First-principles data

Compound, Space group, System, Functional, Remark, Total magnetic moment per atom [μ_B/atom], experimental value
VTiPb2O6, P4/mmm, -, SCAN, -, 0.10, -
PtCoFe2B4, Pm, lattice fixed to that of Fe2CoNiB4, DFT (PBEsol), -, 0.11, -
Ni2FeCo, P4mm, "uniaxial ε_[001] = +2%, ε⊥ = 0", DFT (PBE), -, 1.38, -
Fe4O3F5, Amm2, uniaxially strained by -1.5% along [010], DFT (PBE), -, 0.04, -
CdMnTe2, I-42d, -, DFT (PBE), not the ground state, 1.25, -
Ni2Y2Sr4O9, Fmmm, -, r2SCAN meta-GGA, -, 0.00, -
Cs2MoNaF6, Fm-3m, "+2.4% biaxial strain in the (111) plane, other dimensions held", HSE06@PBE, -, 0.30, -
Pd2Co3Ge2Si3, Cmmm, lattice fixed to that of Ru3Pd2Ge2Si3, DFT (PBEsol), -, 0.17, -
CsMnV2O7, P2/c, -, r2SCAN meta-GGA, -, 0.36, -
Ni13Y3B2, P6/mmm, "(0001) plane strained biaxially by +1.5%, remaining dimensions unchanged", DFT (PBEsol), -, 0.06, "unstrained Ni13Y3B2 (phase not stated): saturation moment per atom = 0.0139 μB (5 K, in 5 T, weak ferromagnetism)"
Hf3V2Se8Te2, P3m1, -, PBE+D3(BJ), -, 0.15, -
SnNiBr4, -, sheet, r2SCAN meta-GGA, -, 0.33, -
NiPt3Co2, C2/m, -1% biaxial strain parallel to (001), DFT (PBEsol), -, 0.87, -
NiPt2Co, Cmmm, -, optB86b-vdW, not the ground state, 0.00, -
double perovskite CuSr2TeO6, -, -, HSE06 hybrid DFT, -, 0.10, -
RuCo, C2/m, -, DFT (PBE), -, 0.51, -
ReMoTe4, P-6m2, -, DFT (PBE), -, 0.14, -
RuHfPb2O6, P4/mmm, -, r2SCAN meta-GGA, doubtful, 0.21, -
Sn2Au3Co3, R-3m, -, r2SCAN meta-GGA, -, 0.59, -
NiFe2, I4/mmm, at p = 3 GPa, WC, -, 1.84, -
PdCo2Fe2, I4mm, -, rSCAN, -, 1.92, -
TiKPCl, R3m, "uniaxial ε_[0001] = -4.5%, ε⊥ = 0", DFT (PBEsol), -, 0.25, -
Ti2NbWCo8, Pmm2, "+2% biaxial strain in the (010) plane, other dimensions held", DFT (PBEsol), doubtful, 0.27, -
NiPtCoFe, Pmmm, -1% biaxial strain parallel to (001), DFT (PBE), -, 1.39, "unstrained Fe0.25Co0.25Ni0.25Pt0.25 (alloy, Fm-3m): saturation moment per atom = 1.464 μB (magnetization isotherm at 50 K)"
MnLi2F6, P-31c, uniaxially strained by +4.5% along [0001], PBE+U, -, 0.33, -
FeTe, -, nanosheet, DFT (PBE), -, 0.95, -
CoPtFe6, P4/mmm, -, DFT (PBE), -, 2.30, -
CuPdCo, P-3m1, -1.5% biaxial strain parallel to (0001), LAK, -, 0.71, -
MnI2, C2/m, uniaxially strained by +1.2% along [010], mBJ, -, 0.00, -
TmP, Fm-3m, -, r2SCAN meta-GGA, -, 0.91, -
L12 Pt3Mn, Pm-3m, -, DFT-LDA, -, 1.02, "saturation moment per atom = 1.03 μB (Cu3Au type, 77 K)"
AlMn2Sb, P2_1, uniaxially strained by +2% along [001], DFT (PBE), -, 1.06, -